Simulation summary

ZnCdSi2P4 (I-4) by r²SCAN → electronic part of the relative permittivity at the r²SCAN level 9.63
Be2PN3 (Cmc21) by r²SCAN → electronic part of the relative permittivity at the r²SCAN level 4.35
Cd3TeSeS (P3m1) by r²SCAN → electronic part of the relative permittivity at the r²SCAN level 6.81
Bi7Cs3O9Te3 (P-3) by r²SCAN → electronic part of the relative permittivity at the r²SCAN level 5.26
Ti4Pb6Rb6Si2O21 (P-31m) by r²SCAN → electronic part of the relative permittivity at the r²SCAN level 3.53
In2ZnGeN4 (Pmn21) by r²SCAN → electronic part of the relative permittivity at the r²SCAN level 6.71
MgZn3Se4 (magnesium zinc selenide) (P-43m) by r²SCAN → electronic part of the relative permittivity at the r²SCAN level 5.77
K2CuVTe4 (potassium copper vanadium telluride) (Fddd) by r²SCAN → electronic part of the relative permittivity at the r²SCAN level 9.46
Lu2SeS2 (C2/c) by r²SCAN → electronic part of the relative permittivity at the r²SCAN level 6.12
Na3HI2 (C2/c) by r²SCAN → electronic part of the relative permittivity at the r²SCAN level 3.11
CdGeN2 (I-42d) by r²SCAN → electronic part of the relative permittivity at the r²SCAN level 6.31
silicon ditelluride (I-42d) by r²SCAN → electronic part of the relative permittivity at the r²SCAN level 8.13
Sb2SiO5 (Cmc21) by r²SCAN → electronic part of the relative permittivity at the r²SCAN level 4.26
chalcopyrite zinc silicon nitride by r²SCAN → electronic part of the relative permittivity at the r²SCAN level 4.84
KLa2AgTe4 (potassium lanthanum silver telluride) (P2/m) by r²SCAN → electronic part of the relative permittivity at the r²SCAN level 6.82
GaBF4 (Pnma) by r²SCAN → electronic part of the relative permittivity at the r²SCAN level 2.40
Sr6CaAl4O12Te (P4/mmm) by r²SCAN → electronic part of the relative permittivity at the r²SCAN level 3.91
Mg24HgZn7O32 (P-42m) by r²SCAN → electronic part of the relative permittivity at the r²SCAN level 3.52
Ga2BeSi2O8 (I41/acd) by r²SCAN → electronic part of the relative permittivity at the r²SCAN level 3.27
Ruddlesden-Popper Sr2TiO4 (I4/mmm) by r²SCAN → electronic part of the relative permittivity at the r²SCAN level 4.55; vs lab value: electronic permittivity 4.5 (powder, infrared reflectivity fit)
GaCdHgAgS4 (Pc) by r²SCAN → electronic part of the relative permittivity at the r²SCAN level 6.49
Cd3I5 (P-3m1) by r²SCAN → electronic part of the relative permittivity at the r²SCAN level 4.91
CuBe2AlTe4 (copper beryllium aluminum telluride) (I-42m) by r²SCAN → electronic part of the relative permittivity at the r²SCAN level 7.67
CoOsSiP7 (Pc) by r²SCAN → electronic part of the relative permittivity at the r²SCAN level 18.31
ScSbSe3 (R3m) by r²SCAN → electronic part of the relative permittivity at the r²SCAN level 12.13
KNaBiS2 (potassium sodium bismuth sulfide) (Pc) by r²SCAN → electronic part of the relative permittivity at the r²SCAN level 4.81
Y2HgSe4 (Fd-3m) by r²SCAN → electronic part of the relative permittivity at the r²SCAN level 8.77
Na3Ba2Th3F18 (sodium barium thorium fluoride) (Cm) by r²SCAN → electronic part of the relative permittivity at the r²SCAN level 2.79
ZnH(OH) (P21) by r²SCAN → electronic part of the relative permittivity at the r²SCAN level 2.97
Al2Ga2TcRe3Si4 (P4mm) by r²SCAN → electronic part of the relative permittivity at the r²SCAN level 17.77
Tl2Ge5S6 (P21/c) by r²SCAN → electronic part of the relative permittivity at the r²SCAN level 12.11
AgCu2VTe4 (P-42m) by r²SCAN → electronic part of the relative permittivity at the r²SCAN level 9.30